Q: What does r²SCAN+rVV10 give for Re substituting for Si in hexagonal Bi₂Si₃O₉ (P6₃/m) (1 in every 6 substituted)?
A: The M_tot per cell is 1 Bohr magnetons and the largest atomic spin magnetic moment is 0.490 Bohr magnetons.

Task: estimate the SOGGA result for In2Pd4SnSbBi2 (Cm).
Answer: ΔH_f -0.37 eV atom⁻¹

Task: estimate the optPBE-vdW result for Cs2TaI6 (Fm-3m) (remark: doubtful: it includes the strain energy of another functional's geometry).
Answer: ΔH_f -1.31 eV atom⁻¹

Q: What does DFT-PBEsol give for monoclinic NiPS (P2₁/c)?
A: The atomic volume is 14.0 Å³ per atom.
As measured, NiPS (P213) has a volume of 14.16 Å³/atom (diffraction).

Q: What does DFT-PBEsol give for Fe2RuCo5Ni2 (Cm)?
A: The near-Fermi-level density of states (DOS, window half-width ≈ 0.4 eV) is 1.285 states/eV per atom, the spin polarization near the Fermi level is -17.84 %, the largest atomic spin magnetic moment is 2.331 Bohr magnetons and the ΔH_mix relative to Fe₃Co₅Ni₂ (Cm) and Ru₃Co₅Ni₂ (Cm) is 6.428 meV/atom.

Task: estimate the r²SCAN+D3(BJ) result for Bi substituting for Hf in monoclinic HfTaSe₂Te₂ (P2/m) (1 in every 4 substituted).
Answer: near-Fermi-level density of states (DOS, window half-width ≈ 0.4 eV) 0.383 states/eV per atom

Task: estimate the DFT-PBEsol result for orthorhombic HfZr₂Ni₃Ga₃ (Amm2).
Answer: ΔH_f -0.70 eV atom⁻¹

Task: estimate the r²SCAN+D3(BJ) result for Mg substituting for Bi in tetradymite-type Bi₂Te₂Se (1 in every 14 substituted).
Answer: substitution energy E_sub -0.86 eV

Q: What does DFT-PBEsol give for AgGaTe2 (P21/c)?
A: The ΔH_f is -0.18 eV atom⁻¹.
Measurements on AgGaTe2 (I-42d) find a formation enthalpy of -140.2 kJ/mol.

Q: What does PET-OMat-S (machine-learned potential) give for the neutral Ru vacancy in tetragonal NbRu₂Cu (P4/mmm) (relative to the pure elements, supercell of 32 atoms)?
A: The defect formation enthalpy ΔH_f is 1.34 eV.

Q: What does SG4 give for Be4SiC3N8 (C2)?
A: The atomic volume is 6.6 Å³ per atom.

Task: estimate the HISS result for a (010)-oriented orthorhombic MgCdZnTe₃ surface (Imm2) (thickness t = 11.2 Å).
Answer: ionization energy 6.16 eV